When a Pt atom occupying an In lattice site (Pt$_\text{In}$) in zinc-blende InAs (substitution level 1/16) is calculated with hybrid DFT (HSE06) (remark: doubtful: a hybrid seldom loses a moment, so this one has probably kept a false state from its start), the calculated largest gap near E$_{F}$ is 0.255 eV, the calculated E$_{LUMO}$ − E$_{HOMO}$ is 0.000 eV, the net spin magnetization integrated over the cell is 0.000 μB and the largest local spin magnetic moment μ$_{spin}$ is 0.000 μB. Experimentally, undoped InAs (zinc blende, F-43m) has a band gap of 0.36 eV.

We ran DFT (PBEsol) on Al7As2Sb5 (R3m) (remark: doubtful: it relaxed to a cell whose proportions differ from the given one's by over 8%) and found that its calculated largest gap near E$_{F}$ is 0.356 eV and its calculated E$_{LUMO}$ − E$_{HOMO}$ is 0.356 eV.

We ran hybrid DFT (HSE06) on a neutral Hg monovacancy (V$_\text{Hg}$) (site 1 of 3) in Cd$_{4}$Hg$_{3}$ZnS$_{8}$ (Pm) (supercell of 32 atoms) (remark: doubtful: the run may have ended in a false, metastable or unconverged electronic or spin state) and found that its calculated largest gap near E$_{F}$ is 1.585 eV and its calculated E$_{LUMO}$ − E$_{HOMO}$ is 0.000 eV.

We ran PBEsol0 on a Sn atom occupying a Pb lattice site (Sn$_\text{Pb}$) in Rb$_{2}$ThPbS$_{4}$ (P2/m) (substitution level 1/4) and found that its calculated largest gap near E$_{F}$ is 2.976 eV and its calculated E$_{LUMO}$ − E$_{HOMO}$ is 2.976 eV.

When N substituting for O (4-fold site) in Ag2In2GeO6 (C2/m) (1 in 18) is calculated with DFT (PBEsol), the calculated largest gap near E$_{F}$ is 0.669 eV and the calculated E$_{LUMO}$ − E$_{HOMO}$ is 0.000 eV.

When a Ta atom occupying a W lattice site (Ta$_\text{W}$) in WN$_{2}$ (Fd$\bar{3}$m) (substitution level 1/8) is calculated with TPSSh (remark: doubtful: the moment doesn't fit the electron count, so bands are partly filled on this k-mesh), the calculated largest gap near E$_{F}$ is 1.180 eV, the calculated E$_{LUMO}$ − E$_{HOMO}$ is 0.000 eV, the net spin magnetization integrated over the cell is 0.501 μB and the largest local spin magnetic moment μ$_{spin}$ is 0.042 μB.

When a Ti atom occupying a Ge lattice site (Ti$_\text{Ge}$) in post-perovskite MgGeO$_{3}$ (Cmcm) (substitution level 1/6) is calculated with DFT (PBEsol), the calculated largest gap near E$_{F}$ is 2.521 eV and the calculated E$_{LUMO}$ − E$_{HOMO}$ is 2.521 eV. As measured, undoped MgGeO3 (Pbca) has an optical gap of 5.68 eV (polycrystal, 295 K, diffuse reflectance).

We ran r2SCANh on a Pd atom occupying an Al lattice site (Pd$_\text{Al}$) in rhombohedral BiAlO$_{3}$ (R3c) (substitution level 1/8) and found that its calculated largest gap near E$_{F}$ is 2.064 eV, its calculated E$_{LUMO}$ − E$_{HOMO}$ is 2.064 eV, its net spin magnetization integrated over the cell is 1 μB and its largest local spin magnetic moment μ$_{spin}$ is 0.633 μB.

When a Si atom occupying a Sb lattice site (Si$_\text{Sb}$) (next to 3 Ga and 1 In) in InGa$_{5}$Sb$_{6}$ (P2) (substitution level 1/12) is calculated with hybrid DFT (HSE06), the calculated largest gap near E$_{F}$ is 0.690 eV and the calculated E$_{LUMO}$ − E$_{HOMO}$ is 0.000 eV.

When Mg$_{2}$Pb$_{3}$S$_{3}$Se$_{2}$ (Cm) is calculated with DFT (PBEsol), the calculated largest gap near E$_{F}$ is 0.451 eV and the calculated E$_{LUMO}$ − E$_{HOMO}$ is 0.451 eV.

We ran vdW-DF-cx on a neutral Cs monovacancy (V$_\text{Cs}$) in CsMg$_{4}$As$_{3}$ (P4/mmm) (supercell of 32 atoms) and found that its calculated largest gap near E$_{F}$ is 1.360 eV and its calculated E$_{LUMO}$ − E$_{HOMO}$ is 0.000 eV.

When CuAu-ordered CuInS$_{2}$ is calculated with r2SCAN+D3(BJ), the calculated largest gap near E$_{F}$ is 0.370 eV and the calculated E$_{LUMO}$ − E$_{HOMO}$ is 0.370 eV. In the lab, CuInS2 (chalcopyrite, I-42d) shows a band gap of 1.55 eV (direct).